Compound, Symmetry, Case, Functional, Remark, Calculated bandgap energy [eV], experimental value
monoclinic ordered Hf0.5Zr0.5O2, "Pc, monoclinic", -, r²SCAN, -, 4.30, -
trigonal HfSn3S8, "P-3m1, trigonal", "nanosheet, 2-layer", HSE06@PBE, -, 1.81, -
rhombohedral PbSiAs2, "R3m, rhombohedral", -, GGA-PBE, -, 0.00, -
orthorhombic InI (indium(I) iodide), "Cmcm, orthorhombic", "nanosheet, 3-layer", HSE06@PBE, -, 1.96, -
rhombohedral SnSi4C3Ge2, "R3m, rhombohedral", -, GGA-PBEsol, -, 0.00, -
fcc Yb, Fm-3m, "(001) surface, 21.5 Å film", LAK, 4f levels left out, 0.00, "bulk Yb (Fm-3m): band gap 0 eV (a metal, no gap)"
rhombohedral BiSb (bismuth antimonide), "R3m, rhombohedral", "(11-20)-oriented surface, slab thickness = 6.7 Å", GGA-PBE, -, 0.26, -
orthorhombic WO2Br2 (tungsten dibromide dioxide), "Pmma, orthorhombic", "nanosheet, 2-layer", HSE06@PBE, -, 1.84, -
rutile-type zirconium oxide (001) surface, "P4_2/mnm, tetragonal", slab thickness = 4.8 Å, r²SCAN, -, 3.02, ZrO2 (phase not stated): band gap 5.8 eV (gate oxide)
trigonal BiTeI (bismuth telluride iodide), "P3m1, trigonal", "nanosheet, 3-layer", r2SCAN+D3(BJ), -, 1.02, bulk BiTeI (P3m1): band gap 0.38 eV
monoclinic BaNCSCl, "P2_1/m, monoclinic", -, HSE06@PBE, -, 5.17, -
wurtzite boron phosphide, -, -, HSE06@PBE, -, 1.58, "BP (adamantine, F-43m): band gap 2.0 eV (300 K)"
In4Ga2TeSe5, -, nanosheet, r²SCAN, -, 1.59, -
rutile-type silicon dioxide (110) surface, -, slab thickness = 8.9 Å, DFT-LDA, -, 3.64, "bulk SiO2 (P42/mnm): optical gap 8.75 eV (single crystal, 290 K, optical absorption threshold)"
Ge2SSe, Pmc21, -, HSE06@PBE, -, 1.49, "Ge2SSe (alloy, Pnma): band gap 1.28 eV (optical absorption)"
monoclinic AlTaO4 (aluminium tantalate), "C2/m, monoclinic", "(100)-oriented surface, slab thickness = 11.6 Å", HSE06@PBE, -, 5.88, -
hexagonal Ca3Ag3AsP2, "P-6, hexagonal", -, HSE, -, 0.22, -
monoclinic silver(I) telluride, -, -, HSE, -, 0.00, band gap 0.06 eV
hexagonal ordered In0.5Ga0.5Se, "P6_3mc, hexagonal", "nanosheet, 2-layer", HSEsol, -, 1.77, -
thortveitite (Sc2Si2O7), C2/m, -, HSE, -, 6.46, -
monoclinic ordered Sc0.75Al0.25N (010) surface, "C2/m, monoclinic", slab thickness = 4.7 Å, HSEsol, -, 1.28, -
pyrite palladium diselenide (001) surface, -, slab thickness = 12.5 Å, DFT-LDA, -, 0.00, "bulk PdSe2 (layered pentagonal, Pbca): band gap 0.5 eV (optical transmission and reflection)"
monoclinic CdSnO3 (cadmium metastannate), "C2/m, monoclinic", "(001)-oriented surface, slab thickness = 7.2 Å", GGA-PBEsol, -, 1.17, bulk CdSnO3 (Pnma): optical gap 3.0 eV (at an unstated temperature)
alpha-germanium monoselenide, "Pnma, orthorhombic", "nanosheet, 3-layer", HSE06@PBE, -, 1.52, "GeSe (Pnma): band gap 1.26 eV (nanostructure, 4 layers, diffuse reflectance)"
orthorhombic LiBiCl2Br2, "Cmmm, orthorhombic", "nanosheet, layer number N = 1", r2SCAN+rVV10, -, 3.44, -
AuCd, -, "(11-20) surface slab, slab thickness of about 8 Å", GGA-PBEsol, -, 0.00, -
monoclinic ZrSnTe4, "C2/m, monoclinic", -, rVV10, -, 0.00, -
Hg4SeTe2S, Pm, -, GGA-PBEsol, -, 0.00, -
zinc-blende Si0.5Ge0.5 (110) surface, -, H-capped slab of thickness 9.8 Å, GGA-PBEsol, -, 0.98, "Si0.5Ge0.5 (alloy, amorphous): optical gap 1.45 eV (film, hydrogenated a-Si,Ge:H, about 50 at.% Ge, glow discharge, Tauc plot)"
hexagonal Tl3Cl2I (11-20) surface, "P-6m2, hexagonal", slab thickness = 6.9 Å, PBE0@PBE, -, 3.95, -
orthorhombic Cd3SSeTe (100) surface, "Imm2, orthorhombic", slab thickness = 4.4 Å, GGA-PBE, -, 1.61, -
trigonal Sn2GeSeTe2 (11-20) surface, "P3m1, trigonal", slab thickness = 6.5 Å, GGA-PBEsol, -, 0.61, -